Calculations on Ba2HgBr6 (P31m, No. 157) with r2SCAN+rVV10 yield a volumetric mass density of 5.21 g/cm3 and an atomisation energy per atom of 3.31 eV/atom.
With HSE06, we obtain for Cs2Te2 (Immm) a calculated E_g of 1.55 eV.
Calculations on FeB-type YNi with PBEsol with the coupling to phonons yield a linear specific heat coefficient of 5.64 mJ/(mol K²).
With the Bethe-Salpeter equation (on r2SCAN's bands), we obtain for KAsS2 (Cc) a BSE-calculated electron–hole binding energy of the lowest-lying spin-singlet exciton of 0.787 eV, an energy offset ΔE of the lowest optically bright exciton from the lowest singlet state of 0.000 meV, a total oscillator strength f_tot of the first bright exciton of 1.16 per nm³, a f_osc (first bright exciton, optimal polarization) of 3.5 per nm³ and an energy of the lowest singlet exciton relative to the lowest triplet of 299.2 meV.
With r²SCAN, we obtain for CaMgIn4Sn2 (P4/mmm, No. 123) a flat-surface solar absorptance of 16 %, a localised surface plasmon Q factor (−ε_1/ε_2) for 532 nm light of 1.52, a reflectivity R(λ = 532 nm) of 80 %, a light transmittance τ_v of a layer of thickness 10 nm under daylight illumination of 19 % and a 532 nm reflectivity contrast between light polarizations of 5 points.
Calculations on Na3Cu4S4 (P63/mmc, No. 194) with a learned potential, on a structure that the potential relaxed and DFT didn't yield a MLIP-relaxed volume (no DFT relaxation) of 18.89 A^3/atom, an E_f (MLIP energy and geometry, not DFT-relaxed) of -0.675 eV/atom and a machine-learned force field energy above the hull of competing phases (MLFF-optimised geometry, not optimised by DFT) of 63 meV atom⁻¹. Experimentally, Na3Cu4S4 (Pbam) has a volume of 17.96 Å³/atom (diffraction).
With PET-OMat, anharmonic (SCPH), on a structure that the potential relaxed and DFT didn't, we obtain for K2Dy3O(BO3)3 (Cm, No. 8) (temperature: 300) a lattice anharmonicity σ at room temperature (SCPH with a machine-learned force field, zero-point effects omitted) of 0.22.
With HSE06, we obtain for tetragonal thallium monoselenide a calculated E_g of 0.72 eV. Experiment gives TlSe (I4/mcm) a band gap of 0.74 eV (298 K).
With r2SCAN+rVV10, we obtain for CsSnBr3 (Cmc21) a formation enthalpy of -1.34 eV/atom.
Calculations on NbOBrCl (C2, No. 5) with r²SCAN yield a volumetric mass density of 4.03 g/cm3, a formation energy with respect to competing phases of 2 meV atom⁻¹ and an atomisation energy per atom of 4.90 eV/atom.
With the Bethe-Salpeter equation (on r2SCAN's bands), we obtain for RbTlPb2F6 (Amm2, No. 38) a total oscillator strength f_tot of the first bright exciton of 1.92 per nm³, an energy of the lowest singlet exciton relative to the lowest triplet of 452.9 meV and a BSE-calculated electron–hole binding energy of the lowest-lying spin-singlet exciton of 0.837 eV.
Calculations on Cs2BeGeSe4 (Fddd) with r2SCAN+rVV10 with independent particles and HSE06's gap, where absorption reaches 1 per μm (remark: by direct transitions alone, 0.32 eV above the indirect gap) yield an absorption onset (α = 1 μm⁻¹) of 3.21 eV.
Calculations on RbSrBeF5 (P3m1, No. 156) with a learned potential, harmonic, on a structure that the potential relaxed and DFT didn't yield a wavenumber of the lowest-lying q = 0 optical phonon computed with an ML potential (negative for an unstable mode) of 75 cm⁻¹, a maximum phonon frequency at Γ from a machine-learned interatomic potential (no NAC) of 930 cm⁻¹, a lowest vibrational wavenumber among modes that double the unit cell (machine-learned force field, negative when imaginary) of 52 cm⁻¹, a largest imaginary phonon frequency from a machine-learning potential (given as negative, 0 if none) of 0 cm⁻¹, an upper limit of the phonon spectrum predicted by an ML potential of 992 cm⁻¹ and a MLIP-predicted mean phonon wavenumber of 294 cm⁻¹.
Calculations on Cu2In (Fd-3m, No. 227) with r²SCAN yield a V/N of 14.6 A^3/atom.
With r²SCAN, we obtain for LiBaAuBiP (P4/nmm, No. 129) a volumetric mass density of 7.82 g/cm3, a formation energy with respect to competing phases of 30 meV atom⁻¹, an atomisation energy per atom of 3.33 eV/atom and a DOS(E_F) of 0.18 per eV per atom.
With PBEsol, we obtain for KBa2Ge2Cl (Cmmm, No. 65) an e-ph-limited resistivity at room temperature, minimised over current direction of 36.24 μΩ-cm, a ρ_max/ρ_min over crystal directions of 19.14, a phonon-limited electrical resistivity at 77 K from the Ziman formula of 13.12 μΩ-cm, a phonon-limited TCR at room temperature of 0.35 % per K, a Drude transport lifetime τ_tr at room temperature of 18.2 fs and a Drude plasma frequency ω_p from PBEsol of 1.99 eV.
With PBE, we obtain for TiNi2Be (Fm-3m, No. 225) a total magnetic moment per atom of 0.00 μ_B/atom.
With PBEsol, we obtain for LiLa2Rh (Fm-3m, No. 225) an electron-phonon-coupling-weighted log-average phonon energy of 5.6 meV, a defect-free London length λ_L of 66 nm, a ξ_clean of 36 nm, a relative spread of the superconducting gap Δ_k across the Fermi surface of 11 % and a product λ⟨ω²⟩ of EPC constant and mean square phonon frequency of 126 meV².
Calculations on MgCoSi2 (Cmcm) with PBE yield a V/N of 13.9 A^3/atom.
With DD-r2SCANH with spin-orbit coupling, we obtain for Cu2ZnB2Se5 (C2, No. 5) an energy by which the lowest direct gap exceeds the band gap with the DD-r2SCANH functional of 0.03 eV.
With r²SCAN, we obtain for Nb2Bi (P4/nmm, No. 129) a formation enthalpy of -0.03 eV/atom.
With r²SCAN, we obtain for KSr2Cu2Cl2 (P-6m2, No. 187) a total magnetic moment per atom of 0.00 μ_B/atom.
With r2SCAN+rVV10, we obtain for MgIn2S4 (Imma) a volumetric mass density of 4.12 g/cm3 and an atomisation energy per atom of 3.83 eV/atom. Measurements on MgIn2S4 (spinel, Fd-3m) find a density of 4.132 g/cm³ (X-ray density).
Calculations on In3SnPS3 (P3m1, No. 156) with an independent-particle absorption spectrum (r2SCAN, shifted to HSE06's gap) yield a high-frequency dielectric constant ε_∞ in the independent-particle approximation of 8.15 and a calculated absorption onset relative to the band gap of 0.07 eV.